First-principles data

BaWO4 (I-42m) by r²SCAN -> compression modulus 45 GPa; vs measured: BaWO4 (I41/a): bulk modulus = 57 GPa
intermetallic Sc2MnCo4Al (R-3m) by r²SCAN -> E_form -0.30 eV atom⁻¹
sodium aluminum fluoride NaAl2F7 (Pmmn) by r2SCAN+rVV10 -> E_form -3.66 eV atom⁻¹
lithium beryllium nitride Li4BeN2 (R-3m) by HSE06 -> calculated smallest direct gap 3.59 eV
RbAcGeSe4 (P21) by r2SCAN+rVV10 -> crystal density 5.27 g/cc, cohesive energy (E_coh) 4.21 eV atom⁻¹
intermetallic Rb5AuSn4 (P-1) by r²SCAN -> mean atomic volume 44.1 Å³ per atom
thallium manganese telluride TlMnTe2 (R-3m) by r²SCAN -> mean atomic volume 29.1 Å³ per atom
gallium vanadium fluoride GaVF6 (R-3) by HSE06 -> calculated smallest direct gap 3.77 eV
calcium titanium molybdenum oxide CaTiMoO5 (Pmn21) by r²SCAN -> E_form -2.76 eV atom⁻¹
Cs2CdCoO4 (P21/m) by r2SCAN+U -> E_form -1.34 eV atom⁻¹
beta-V2O5 (P21/m) by r2SCAN+rVV10 -> elastic shear modulus 47.8 GPa
PaNH2 (Fm-3m) by r²SCAN -> total magnetic moment per atom 0.00 μB per atom
Ni2O(PO4) (I41/amd) by r2SCAN+U -> E_form -1.75 eV atom⁻¹
lithium strontium chromium nitride Li3Sr2CrN4 (C2/c) by r²SCAN -> total magnetic moment per atom 0.00 μB per atom
intermetallic YTiIr (P4/nmm) by PBE -> crystal density 8.62 g/cc, cohesive energy (E_coh) 6.31 eV atom⁻¹, DOS at the Fermi level 1.39 per eV per atom
Ba(N3)2 (I422) by r²SCAN -> E_form -0.22 eV atom⁻¹; vs measured: Ba(N3)2 (P21/m): formation enthalpy = -22 kJ/mol
cesium cobalt oxide CsCoO2 (P4/nmm) by r2SCAN+U -> calculated smallest direct gap 1.99 eV
potassium erbium telluride KErTe2 (R-3m) by r2SCAN+rVV10 -> mean atomic volume 34.5 Å³ per atom; vs measured: volume = 34.06 Å³/atom (diffraction)
Y2Ni8B2H3 (P6mm) by PBE -> E_form -0.42 eV atom⁻¹
barium titanium oxide BaTi2O5 (C2) by r²SCAN -> calculated band gap 2.57 eV; vs measured: band gap = 3.4 eV (single crystal, optical absorption edge)
cobalt thallium oxide CoTl8O (R-3m) by r²SCAN -> crystal density 10.99 g/cc, energy relative to competing phases 76 meV per atom, cohesive energy (E_coh) 2.59 eV atom⁻¹, DOS at the Fermi level 0.42 per eV per atom
rubidium potassium bromide RbKBr (P-3m1) by r2SCAN+rVV10 -> crystal density 2.15 g/cc, cohesive energy (E_coh) 2.36 eV atom⁻¹, DOS at the Fermi level 0.278 per eV per atom
bismuth manganese gallium oxide Bi2MnGaO6 (Pc) by r2SCAN+U+rVV10 -> crystal density 8.28 g/cc, energy relative to competing phases 44 meV per atom
LiReO3 (R3c) by PBE -> crystal density 7.80 g/cc, energy relative to competing phases 100 meV per atom, cohesive energy (E_coh) 5.48 eV atom⁻¹, DOS at the Fermi level 0.50 per eV per atom